First-principles data

1. stishovite (silicon dioxide), (110) facet, 5.9 Å film: DFT (PBE) VBM depth below vacuum 8.06 eV [experiment: SiO2 (amorphous): ionisation energy 9.4 eV]
2. corundum-type Ti2O3 (R-3c): DFT (r2SCAN) mean atomic volume 10.3 Å^3/atom [experiment: volume 10.44 Å³/atom (diffraction)]
3. Pb3S2Se (C2/m), (100) facet, 12.9 Å film: hybrid DFT (HSE06) calculated band-gap energy 1.58 eV
4. Pt5TlSi (P4/mmm), Pt_i× center, under +2.25% of biaxial strain in the (001) plane (on the ordered crystal's own axes), 28-atom cell: DFT (PBE) average DOS within approximately ±0.4 eV of the Fermi level 0.448 states/eV per atom
5. SiGe (R-3m), (10-10) surface, 5.7 Å film, hydrogen-capped: DFT (PBEsol) VBM depth below vacuum 4.89 eV
6. HfZrO4 (HZO) (P-42_1m), V_Hf× center, 24-atom cell: DFT (PBEsol) calculated energy of the lowest unoccupied state relative to the highest occupied state 0.098 eV
7. CuPt-ordered InGaAs2, (11-20) facet, 8.3 Å film: hybrid DFT (HSE06) conduction band minimum below the vacuum level 3.59 eV
8. YScF6 (Fm-3m), Zr_Y center, 1 in 4: DFT (PBE) (remark: doubtful: it includes the strain energy of another functional's geometry) substitution energy 3.21 eV